Task: estimate the r2SCAN, from the optical spectrum result for CrAlB in Cmcm.
Answer: intraband plasma energy ħω_p 1.99 eV

As measured, YNi2B2C (I4/mmm) has a plasma energy of 4.25 eV (reflectance and EELS).
Q: What does PBEsol, from the optical spectrum give for yttrium nickel borocarbide in I4/mmm, tetragonal (wavelength: 633, thickness: 10)?
A: The intraband plasma energy ħω_p is 4.59 eV.

Q: What does r2SCAN, from the optical spectrum give for TiP in Fm-3m (wavelength: 633, thickness: 10)?
A: The intraband plasma energy ħω_p is 5.80 eV.

Task: estimate the r2SCAN, from the optical spectrum result for Li4ReO5 in I4/m.
Answer: intraband plasma energy ħω_p 2.17 eV

Task: estimate the r2SCAN, from the optical spectrum result for AlCuTa in Amm2, orthorhombic.
Answer: intraband plasma energy ħω_p 2.49 eV

Task: estimate the r2SCAN, from the optical spectrum result for Hf3Cu4Si4 in Immm.
Answer: intraband plasma energy ħω_p 3.66 eV

Task: estimate the r2SCAN, from the optical spectrum result for Ga2MgSc2 in P4/mbm, tetragonal.
Answer: intraband plasma energy ħω_p 3.42 eV

Task: estimate the r2SCAN+rVV10, from the optical spectrum result for GaTi4C2 in P6_3/mmc, hexagonal.
Answer: intraband plasma energy ħω_p 2.85 eV

Task: estimate the r2SCAN, from the optical spectrum result for SmPdSn in Pnma.
Answer: intraband plasma energy ħω_p 3.51 eV

Q: What does r2SCAN, from the optical spectrum give for BaLaBi in I4/mmm?
A: The intraband plasma energy ħω_p is 2.50 eV.

Q: What does r2SCAN+rVV10, from the optical spectrum give for Bi2SnPd6 in I4mm, tetragonal?
A: The intraband plasma energy ħω_p is 3.57 eV.

Q: What does r2SCAN, from the optical spectrum give for InMnPd2 in Fm-3m, cubic?
A: The intraband plasma energy ħω_p is 7.33 eV.

Task: estimate the PBEsol, from the optical spectrum result for Sr5Ge2Bi in I4/mcm, tetragonal (wavelength: 633, thickness: 10).
Answer: intraband plasma energy ħω_p 1.79 eV

Task: estimate the r2SCAN+rVV10, from the optical spectrum result for AlZr3C2 MAX phase.
Answer: intraband plasma energy ħω_p 3.47 eV

Q: What does r2SCAN, from the optical spectrum give for Zn3NiSr4 in Pm, monoclinic (wavelength: 555, thickness: 200)?
A: The intraband plasma energy ħω_p is 2.97 eV.

Task: estimate the r2SCAN, from the optical spectrum result for Mg6TlIn3 in P21/m (wavelength: 1240, thickness: 10).
Answer: intraband plasma energy ħω_p 6.55 eV

Q: What does r2SCAN, from the optical spectrum give for Zn3BePt4 in P4/mmm, tetragonal?
A: The intraband plasma energy ħω_p is 7.09 eV.

Q: What does r2SCAN, from the optical spectrum give for orthorhombic perovskite VCaO3?
A: The intraband plasma energy ħω_p is 2.26 eV.

Q: What does r2SCAN+rVV10, from the optical spectrum give for ScTi2Co3 in P4/mmm?
A: The intraband plasma energy ħω_p is 3.93 eV.

Task: estimate the r2SCAN, from the optical spectrum result for Ga12FeTb4 in Im-3m, cubic.
Answer: intraband plasma energy ħω_p 4.08 eV

Q: What does r2SCAN+rVV10, from the optical spectrum give for Ga2Sc7Te2 in C2/m, monoclinic (wavelength: 633, thickness: 10)?
A: The intraband plasma energy ħω_p is 1.56 eV.

Task: estimate the r2SCAN+rVV10, from the optical spectrum result for Li3F2 in R-3m, rhombohedral.
Answer: intraband plasma energy ħω_p 3.84 eV

Q: What does r2SCAN, from the optical spectrum give for Mn12Ge5 in I4/m, tetragonal (wavelength: 633, thickness: 10)?
A: The intraband plasma energy ħω_p is 2.04 eV.

Q: What does r2SCAN, from the optical spectrum give for ZnZr2N in Cmcm, orthorhombic?
A: The intraband plasma energy ħω_p is 3.16 eV.

Q: What does r2SCAN, from the optical spectrum give for AlHf3C2 MAX phase in P6_3/mmc, hexagonal (wavelength: 580, thickness: 10)?
A: The intraband plasma energy ħω_p is 3.71 eV.

Q: What does r2SCAN, from the optical spectrum give for hafnium digermanide in Cmcm, orthorhombic?
A: The intraband plasma energy ħω_p is 3.88 eV.

Task: estimate the r2SCAN, from the optical spectrum result for HfAl in P4/mmm.
Answer: intraband plasma energy ħω_p 5.79 eV

Task: estimate the r2SCAN, from the optical spectrum result for iron monoboride in Cmcm, orthorhombic.
Answer: intraband plasma energy ħω_p 5.47 eV

Task: estimate the r2SCAN, from the optical spectrum result for Ba3Nb4O12 in Im-3m.
Answer: intraband plasma energy ħω_p 3.59 eV

Task: estimate the r2SCAN, from the optical spectrum result for V2TiN in P4/nmm, tetragonal.
Answer: intraband plasma energy ħω_p 3.03 eV

Task: estimate the r2SCAN, from the optical spectrum result for Ti3ZrN4 in Cmmm, orthorhombic.
Answer: intraband plasma energy ħω_p 7.24 eV

Task: estimate the r2SCAN, from the optical spectrum result for Ba9In4 in I4/m.
Answer: intraband plasma energy ħω_p 1.48 eV